First-principles data

With DFT-r2SCAN, we obtain for Zn₄Cu₄AsP₃ in P4̄3m (remark: doubtful: the gap is so narrow that the bands may be crossed or inverted) a calculated smallest direct gap of 0.102 eV.
With WC, we obtain for CdGeO3 in R-3c a calculated smallest direct gap of 1.061 eV.
Calculations on Ge₃Si₃N₈ in Pm ((010) plane strained biaxially by +1.6%, remaining dimensions unchanged) with DFT-PBEsol yield a calculated smallest direct gap of 2.935 eV.
Calculations on GaScY₂N₄ in R3̄m with DFT-PBE yield a calculated smallest direct gap of 1.451 eV.
With HSE06@PBE, we obtain for Ga₂InYO₆ in P3̄m1 a calculated smallest direct gap of 3.731 eV.
With HSE06@PBE, we obtain for MgZnO2 in P3m1 a calculated smallest direct gap of 3.300 eV. When MgZnO2 (alloy, P63mc) is measured, the band gap is 4.5 eV (film).
With DFT-PBEsol, we obtain for rock-salt cesium fluoride in Fm3̄m (pressurized to 2 GPa) a calculated smallest direct gap of 5.504 eV.
Calculations on LaLuAl2O6 in R32 (on the lattice of LaScAl2O6) with DFT-HSE06 yield a calculated smallest direct gap of 6.655 eV.
Calculations on Al₃As₂Sb in P3m1 (uniaxial [11̄00] strain of +1.5%, laterally clamped) with DFT (LDA) yield a calculated smallest direct gap of 0.248 eV.
Calculations on w-aluminum nitride (uniaxially strained by -2.4% along [112̄0]) with r2SCAN+D3(BJ) yield a calculated smallest direct gap of 5.034 eV. When unstrained AlN (2H, P63mc) is measured, the band gap is 6.2 eV (direct).
Calculations on MgGe₂SnO₅ in P3m1 with r2SCAN+rVV10 yield a calculated smallest direct gap of 0.598 eV.
With DFT-PBEsol, we obtain for Sr2TiN2Br2 in I4/mmm (at 20 GPa) a calculated smallest direct gap of 0.351 eV.
With HSE06@PBE, we obtain for In₂SbCl in Pmn2₁ (uniaxial [010] strain of +2%, laterally clamped) a calculated smallest direct gap of 0.826 eV.
Calculations on PbCdS₂ in P4̄m2 (constrained to the CdHgS₂ lattice) with DFT-r2SCAN yield a calculated smallest direct gap of 1.504 eV.
With DFT-r2SCAN, we obtain for GeIn₃SbSe₇ in P3m1 (constrained to the GeBi₃SbSe₇ lattice) a calculated smallest direct gap of 0.732 eV.
With HSE03, we obtain for BeBaSe₂ in P3m1 a calculated smallest direct gap of 2.206 eV.
With DFT-r2SCAN, we obtain for SiGe₉ in Imm2 a calculated smallest direct gap of 0.656 eV.
With DFT-PBE, we obtain for Zn₃P₂O₈ in C2/c (uniaxially strained by +1.6% along [010]) a calculated smallest direct gap of 3.417 eV.
With DFT-HSE06, we obtain for normal spinel Mg2SnO4 in Fd-3m a calculated smallest direct gap of 3.534 eV.
Calculations on Sc5In2N7 in R-3m (+2.25% biaxial strain in the (0001) plane, other dimensions held) with DFT-PBE yield a calculated smallest direct gap of 1.626 eV.
Calculations on GeSi₃O₈ in P2/m (uniaxially strained by -2.4% along [100]) with PBE0 yield a calculated smallest direct gap of 6.309 eV.
Calculations on a sheet of Ge2SSe (+1% uniaxial strain along a shortest lattice vector) with DFT-HSE06 yield a calculated smallest direct gap of 1.496 eV.
With PBE0, we obtain for SnMg₂SiO₆ in R3 a calculated smallest direct gap of 5.890 eV.
With DFT-PBE, we obtain for Sn3PO4F3 in R3 a calculated smallest direct gap of 4.008 eV. Experiment gives it an optical gap of 4.31 eV (at room temperature, by diffuse reflectance, on a powder).
Calculations on PtCs₂C₂ in P3̄m1 with PW91 yield a calculated smallest direct gap of 1.291 eV.
With GLLB-SC, we obtain for GaAgK₂Cl₆ in Fm3̄m ((111) plane strained biaxially by -1.5%, remaining dimensions unchanged) a calculated smallest direct gap of 1.899 eV.
Calculations on Cs3ScCl6 in Fm-3m with B3LYP yield a calculated smallest direct gap of 5.993 eV.
With DFT-PBEsol, we obtain for Sn₂Si₃ in C2/m (+2.4% [001]/[010] shear strain) (remark: doubtful: the gap is so narrow that the bands may be crossed or inverted) a calculated smallest direct gap of 0.173 eV.
Calculations on NbLaSr₂O₆ in Amm2 with TPSS yield a calculated smallest direct gap of 2.194 eV.
With mBJ, we obtain for MgGeSi2O6 in R3 (on the lattice of MgGeTi2O6) a calculated smallest direct gap of 3.435 eV.
With DFT-PBEsol, we obtain for GeSiO₄ in Cmmm a calculated smallest direct gap of 3.049 eV.
Calculations on SiGe in Amm2 ((100) plane strained biaxially by +2.4%, remaining dimensions unchanged) with PBE0 yield a calculated smallest direct gap of 1.628 eV.